First-principles data

optB86b-vdW predicts that ZrCl4 in P2/c has a calculated band gap of 3.5 eV.
r2SCAN predicts that Y3GaS6 in Cmc21 has a calculated band gap of 2.5 eV. In experiments on Y3GaS6 (Cmc21), the band gap is 2.88 eV (powder, optical absorption edge).
r2SCAN predicts that ScRhTe in F-43m has a calculated band gap of 0.8 eV.
HSE06 predicts that CaAg2O4 in I41/a has a calculated band gap of 2.5 eV.
GW (G₀W₀@r2SCAN) predicts that Cd2Sn2As3P in C2 (start: r²SCAN) has a calculated band gap of 0.4 eV.
LAK gives Cs2SiP2 in Ibam a calculated band gap of 1.7 eV.
GW (G₀W₀@r2SCAN) predicts that diamond cubic Si in Fd-3m has a calculated band gap of 1.3 eV. As measured, it has a band gap of 1.12 eV (cubic, 298 K).
HSE06 predicts that KGeP in P63mc has a calculated band gap of 1.4 eV.
r2SCAN gives YBO3 in R-3c a calculated band gap of 5.8 eV.
HSE06 predicts that CdZnGe2As4 in I-4 has a calculated band gap of 0.7 eV.
HSE06 predicts that CaHgSn in P63mc has a calculated band gap of 0.0 eV.
HSE06 with spin-orbit coupling predicts that CuCdGaS3 in Cm has a calculated band gap of 1.5 eV.
GW (G₀W₀@HSE06) gives Ca3Al3N5 in P-1 a calculated band gap of 4.5 eV.
r2SCAN predicts that Li5PS in P63/mmc has a calculated band gap of 2.1 eV.
HSE06 predicts that MgZn2S3 in Cmc21 has a calculated band gap of 3.9 eV.
r2SCAN gives AgGa3As2Se2 in P-4m2 a calculated band gap of 0.5 eV.
HSEsol predicts that La2CuFeO6 in R-3 has a calculated band gap of 1.4 eV.
r2SCAN gives MoPt2Si3 in Pmc21 a calculated band gap of 0.0 eV.
HSE06 predicts that SrMg2Bi2 in P-3m1 has a calculated band gap of 1.1 eV.
HSE06 gives KLiBeO2 in C2/c a calculated band gap of 7.1 eV.
HSE06 predicts that Y2CuGe4O12 in P-1 has a calculated band gap of 4.3 eV.
r2SCAN predicts that Ga3AlN4 in Pmn21 has a calculated band gap of 3.0 eV. In experiments on Al0.25Ga0.75N (alloy), the optical gap is 4.2 eV (film, nanostructure, 10 K, approximate absorption edge, waveguide layer in GaN quantum dot heterostructure, photoluminescence excitation).
HSE06 predicts that ordered Mg0.5Zn0.5S in P-4m2 has a calculated band gap of 3.8 eV.
r2SCAN predicts that La2Co3RuGe4 in P-4m2 has a calculated band gap of 0.0 eV.